Task: estimate the MACE-MPA-0 (machine-learned potential) result for GaB3As3Sb [Pmm2].
Answer: Debye temperature from elastic constants 379.3 K

Task: estimate the GGA-PBEsol result for GaIn3Se4 [Cmmm].
Answer: Debye temperature from elastic constants 195.8 K

Q: What does GGA-PBEsol give for Sn2ZrN4 [R3m]?
A: The Debye temperature from elastic constants is 487.2 K.

Task: estimate the LDA result for HfTaGe2 [P4/mmm].
Answer: Debye temperature from elastic constants 304.4 K

Task: estimate the GGA-PBEsol result for Zn6SSe5 [P3m1].
Answer: Debye temperature from elastic constants 281.2 K

Task: estimate the GGA-PBEsol result for BSbO4 [I41/amd].
Answer: Debye temperature from elastic constants 721.8 K

Task: estimate the GGA-PBEsol result for LiBi [P4/mmm].
Answer: Debye temperature from elastic constants 161.9 K
In experiments on LiBi (P4/mmm), the Debye temperature is 133 K (calorimetric, T^3 term of low-temperature heat capacity in 1 kOe).

Task: estimate the GGA-PBEsol result for YIn2ScN4 [P3m1].
Answer: Debye temperature from elastic constants 346.3 K

Task: estimate the LDA result for HfSiO4 [Cmmm].
Answer: Debye temperature from elastic constants 671.8 K

Task: estimate the LDA result for fcc nickel.
Answer: Debye temperature from elastic constants 528.9 K
Experiment gives it a Debye temperature of 450 K (fcc).

Q: What does r²SCAN give for Bi2Al4AsSb [P-42m]?
A: The Debye temperature from elastic constants is 266.2 K.

Q: What does SevenNet-l3i5 (machine-learned potential) give for InAl5Sb2As4 [Pmm2]?
A: The Debye temperature from elastic constants is 271.6 K.

Q: What does GGA-PBEsol give for Si3P4 [P31c]?
A: The Debye temperature from elastic constants is 453.6 K.

Task: estimate the AM05 result for titanium orthosilicate (TiSiO4) [F-43m].
Answer: Debye temperature from elastic constants 456.8 K

Task: estimate the optB88-vdW result for B2 iron rhodium.
Answer: Debye temperature from elastic constants 383.6 K

Task: estimate the MACE-MPA-0 (machine-learned potential) result for ZnFeTe2 [P-4m2].
Answer: Debye temperature from elastic constants 211.2 K

Q: What does GGA-PBEsol give for Ga3AlSc2N6 [P2/m]?
A: The Debye temperature from elastic constants is 742.5 K.

Task: estimate the GGA-PBEsol result for Ta3Al5 [Pmmm].
Answer: Debye temperature from elastic constants 390.8 K

Task: estimate the MACE-MPA-0 (machine-learned potential) result for HgCdSe2 [R3m].
Answer: Debye temperature from elastic constants 151.7 K

Task: estimate the GGA-PBE result for Ti2HfPb3O9 [P4mm].
Answer: Debye temperature from elastic constants 269.8 K

Q: What does GFN1-xTB (tight binding) give for SnSi7 [Pmm2]?
A: The Debye temperature from elastic constants is 439.7 K.

Q: What does GGA-PBEsol give for bcc Fe [Im-3m]?
A: The Debye temperature from elastic constants is 528.1 K.
In experiments on Fe (Im-3m), the Debye temperature is 470 K (compiled low-temperature limit).

Q: What does GFN1-xTB (tight binding) give for Ga5InP6 [Cm]?
A: The Debye temperature from elastic constants is 359.3 K.

Q: What does MACE-MPA-0 (machine-learned potential) give for Sn2Ge3Si3 [Cm]?
A: The Debye temperature from elastic constants is 290.6 K.